DFT results

CoMgRbCl₅ (space group C2/c) by r²SCAN+U+rVV10 → volume 25.9 Å³ per atom
Re₂PuSr₃N₈ (space group P3̄m1) by r²SCAN → volume 16.5 Å³ per atom
Sr2Ca3Sb4 (space group P21/c) by r²SCAN+rVV10 → volume 31.8 Å³ per atom
NiNaP₃O₉ (space group R3) by r²SCAN+U → volume 13.8 Å³ per atom [experiment: NiNaP3O9 (Pcca): volume 12.71 Å³/atom (298 K, diffraction)]
C₆H₄N₂O₇U (space group C2) by r²SCAN+rVV10 → volume 12.6 Å³ per atom
SnGaRh₂Sr (space group P4/nmm) by r²SCAN → volume 20.6 Å³ per atom
LiPb2Br6 (space group Pnnm) by r²SCAN+rVV10 → volume 31.6 Å³ per atom
TaNbCrRu (space group F-43m) by r²SCAN → volume 15.2 Å³ per atom
Sn₃ZnNb₅ (space group P6₃/mcm) by r²SCAN → volume 18.5 Å³ per atom
Bi₂NiY (space group P4/nmm) by r²SCAN → volume 24.1 Å³ per atom
Al₃Pd₂La₅ (space group Cmcm) by r²SCAN → volume 27.2 Å³ per atom
InHo₃N (space group Pm3̄m) by r²SCAN → volume 21.6 Å³ per atom [experiment: volume 21.59 Å³/atom (diffraction)]
AuPtY (space group I4mm) by r²SCAN → volume 20.1 Å³ per atom
Pu₃NpK₃S₈ (space group R3̄m) by r²SCAN+rVV10 → volume 28.3 Å³ per atom
Ga₉Ag₂Ba₃ (space group Immm) by r²SCAN → volume 22.9 Å³ per atom
Pd₃BaAs₂ (space group C2/m) by r²SCAN → volume 20.3 Å³ per atom
Sn₃Rh₆LaSi (space group P6̄m2) by r²SCAN → volume 17.4 Å³ per atom
Ba₅Ge₃F (space group I4/mcm) by r²SCAN → volume 33.5 Å³ per atom
Zr₂GdF₁₁ (space group Ibam) by r²SCAN → volume 14.9 Å³ per atom
GaEuLiF₆ (space group P3̄1c) by r²SCAN → volume 13.3 Å³ per atom
Ca₈As₅Br (space group I4̄) by r²SCAN+rVV10 → volume 25.4 Å³ per atom
TaZrYN₃ (space group P2₁/m) by r²SCAN → volume 12.4 Å³ per atom
Y3GaO (space group Pm-3m) by r²SCAN → volume 20.6 Å³ per atom
NbCs₃F₇ (space group Cm) by r²SCAN → volume 22.4 Å³ per atom
CuLiCO₃ (space group Ibca) by r²SCAN → volume 10.6 Å³ per atom
Au₃Ca₈As₂ (space group Cmmm) by r²SCAN → volume 28.0 Å³ per atom
InMg₃Sr₂ (space group R3̄m) by r²SCAN → volume 30.1 Å³ per atom
Sc₂Y₄La (space group P1) by r²SCAN → volume 31.7 Å³ per atom
LaAuZn3 (space group Cmcm) by r²SCAN → volume 19.9 Å³ per atom
LaCaTe₂ (space group P6₃/mmc) by r²SCAN+rVV10 → volume 32.9 Å³ per atom
GdTiSbO6 (space group P312) by r²SCAN → volume 12.8 Å³ per atom
Mn(HF2)2 (space group Fddd) by r²SCAN+U → volume 9.3 Å³ per atom